r2SCAN predicts that KAlSi3O8 in No. 2 has a bulk modulus of 64 GPa. Measurements on KAlSi3O8 (P-1) find a bulk modulus of 55.4 GPa (microcline, 298 K, adiabatic, Voigt-Reuss-Hill average).

r2SCAN+rVV10 gives CaZn5 in No. 191 an energy of formation of -0.26 eV per atom. Experimentally, it has a formation enthalpy of -138.1 kJ/mol (ξ).

HSE06 gives Hg2CdZnS4 in No. 121 a calculated least direct gap of 1.40 eV and a calculated band gap with spin-orbit coupling of 1.40 eV.

r2SCAN gives Zn15PtO16 in No. 8 an energy of formation of -1.47 eV per atom.

r2SCAN gives CsCl-type LaAg in Pm-3m a net moment of 0.00 μB per atom.

r2SCAN+rVV10 gives Sr2Ga7Ge in No. 99 a net moment of 0.00 μB per atom.

r2SCAN+rVV10 gives Sc3S(011) surface in No. 63 a work function of 3.61 eV.

DD-RSH-CAM with spin-orbit coupling gives BiIn2AsS6 in P21 a calculated band gap of 1.49 eV.

r2SCAN predicts that the (010) surface of Hf2TiN2 in C2/m has a surface energy of 1.77 J/m².

r2SCAN+rVV10 predicts that Zn2GaO2N in No. 36 has a bulk modulus of 168 GPa.

r2SCAN predicts that Tm3RhGe2 in No. 62 has an energy of formation of -1.00 eV per atom.

r2SCAN gives K2TiO3(101) surface in No. 63 (remark: on (101), next to O and Ti) a barrier to splitting adsorbed H2 in r2SCAN of 0.60 eV, a barrier to splitting gaseous H2 in r2SCAN of 0.499 eV, an energy of H2's fragments side by side in r2SCAN of -0.01 eV and a transition-state energy for splitting H2 in r2SCAN of 0.50 eV.

r2SCAN+rVV10 predicts that the (01-11) surface of SrGaSnH in P3m1 (remark: may be polar) has a surface energy of 0.92 J/m².

RPBE gives the (100) surface of MgAg7Zn4 in Cmmm an adsorption energy of whole O2 in RPBE of -1.25 eV.

TASK gives BaSrMgWO6 in No. 216 a calculated excess of the least direct gap over the band gap in TASK of 0.06 eV.

r2SCAN gives K2CuVTe4 in No. 70 an energy of formation of -0.73 eV per atom.

HSE06+D3 predicts that low-temperature GeS2 in No. 43 has a volume of 24.5 Å³ per atom. In the lab, GeS2 (Fdd2) shows a volume of 24.82 Å³/atom (diffraction).

r2SCAN predicts that the (100) surface of GdAl4 in Imma has a work function of 3.91 eV.

HSE06 gives SrSn3Se4 in Cmmm a calculated band gap of 0.06 eV.

r2SCAN+U+rVV10 predicts that schafarzikite-type NiSb2O4(110) surface has an ionization potential of 6.16 eV.

a hydrogen-like model (on r2SCAN+rVV10's band mass) predicts that a Sn self-interstitial (Sn(i)) in SnTe in No. 62 (remark: a hydrogen-like estimate) has a defect's donor level by DD-RSH-CAM, below the conduction-band bottom of 0.00 eV and a defect's deepest level by DD-RSH-CAM, from the nearer band edge of 0.01 eV.

DD-RSH-CAM, as a correction to r2SCAN gives Sr2SnO4(001) surface in No. 138 an electron affinity by DD-RSH-CAM of 0.13 eV and an ionisation energy by DD-RSH-CAM at the most stable face of 6.33 eV.

r2SCAN gives Sc2AsS in Pnma a calculated band gap of 0.00 eV.

r2SCAN predicts that Ti3Tc in No. 71 has a density of 6.23 g/cm³, an energy above competing phases of -15 meV/atom, a cohesive energy of 5.40 eV/atom and a states at Fermi level of 1.03 per eV per atom.

HSE06+D3 predicts that CdSnSbAs in Cc has a calculated least direct gap of 0.37 eV, a calculated band gap with spin-orbit coupling of 0.22 eV, a density of 5.92 g/cm³ and an energy above competing phases of 27 meV/atom.

r2SCAN+rVV10 predicts that BiSb3Se6(001) surface in No. 11 has a surface energy of 0.24 J/m².

r2SCAN predicts that CaAg5In in No. 62 has a volume of 20.5 Å³ per atom.

r2SCAN predicts that Nd2HgO4 in No. 12 has a density of 7.85 g/cm³ and an energy above competing phases of -70 meV/atom.

r2SCAN gives interstitial As in wolframite-type ScNbO4 in P2/c (remark: with one Nb atom pushed out of its site, with the framework broken) a binding energy of one added As atom of -6.03 eV.

r2SCAN gives Hf24Si15Sb in No. 44 an energy of formation of -0.82 eV per atom.

r2SCAN predicts that LaAu5Zn in No. 62 has a volume of 19.7 Å³ per atom.

r2SCAN gives Rb2MgZnF6 in Fm-3m an energy of formation of -3.18 eV per atom.